Calculations on antifluorite Mg2Ge (space group Fm-3m) with PET-OMAD-S (machine-learned potential) yield a Hill-averaged shear modulus G_H of 35.30 GPa, a VRH-averaged elastic modulus E of 85.25 GPa, an elastic stiffness constant C11 of 95.55 GPa, an elastic stiffness constant C12 of 25.05 GPa, an elastic stiffness constant C44 of 35.34 GPa and a ν_VRH of 0.207. Measurements on it find a shear modulus of 46.9 GPa (single crystal, isotropic average of measured single-crystal elastic constants), a C11 of 118 GPa (single crystal, 298 K, adiabatic), a C12 of 23 GPa and a C44 of 47 GPa (single crystal, 298 K, adiabatic).